Calculated properties

Crystal  Symmetry  Case  observed  Method  Remark  Magnetic moment per atom [μ_B/atom]
NiPd₅(101) slab  P4/mmm, #123  7.9 Å thick  -  r2SCAN  -  0.51
FeCd₄OSe₄(100) slab  I4̄, #82  4.5 Å thick  -  r2SCAN  -  0.40
PdNi₃FeZr  R3m, #160  -  -  PBEsol  -  0.62
Co₃Cr  -  (0001) slab, thickness of about 8 Å, with substitution of the outermost Co by Ir  -  PBEsol+SOC  -  0.01
ZnMnF₄(010) slab  P2₁/c, #14  4.8 Å thick  -  r2SCAN  not the ground state  0.83
tetragonal Heusler Rh₂MnSb(100) slab  -  6.1 Å thick  -  r2SCAN  -  1.09
CrRh2  I41/amd  (001) surface, 16.9 Å film  -  PBEsol  -  0.52
Cu₂Ni₃Co₂  Cm, #8  -  -  v2-sregTM  -  0.73
Co₃FeSc₂  P6₃/mmc, #194  -  -  r2SCAN  -  0.94
Ni₆PdCo₂(001) slab  C2/m, #12  7.1 Å thick  -  PBEsol  -  0.91
MoNbS₃Se  Cm, #8  2D sheet, layer count 1  -  TM  -  0.00
CuMnBiSe3  P21/m  (001) surface, 16.5 Å film  -  r2SCAN  not the ground state  0.83
FeRuLaP₂(100) slab  I4̄m2, #119  3.9 Å thick  -  HISS  -  0.60
SnFe₃  -  (101̄0) slab, thickness t ≈ 9 Å  -  HSE03  -  2.07
Hf2NbMn3  P4/mmm  -  -  LDA  -  0.19
FeGaAl  I4mm  (110) surface, 10.7 Å film  -  rSCAN  -  0.58
AgNiPt₂(112̄0) slab  R3̄m, #166  8.2 Å thick  -  HISS  -  0.52
MoCsO₃(001) slab  P2₁/m, #11  14.2 Å thick  -  TASK  -  0.20
Pd₄Cr  I4/m, #87  -  -  MVS  not the ground state  0.73
Sm2Mo2C3  C2/m  -  -  HISS  -  1.51
Pt₂FeTi  -  (100) slab, approximately 8 Å in thickness, {110}-oriented with respect to the parent tetragonal axes  -  PBEsol  doubtful  0.55
TbNaS₂(112̄0) slab  R3̄m, #166  4.0 Å thick  -  r2SCAN  -  1.50
quaternary Heusler CoFeCrGe  F4̄3m, #216  -  saturation moment per atom 0.7625 μB (polycrystal, 1.8 K, VSM)  r2SCAN  -  0.75
Co₃RuNb₂(101̄0) slab  P6₃/mmc, #194  12.4 Å thick  -  r²SCAN+rVV10  -  0.77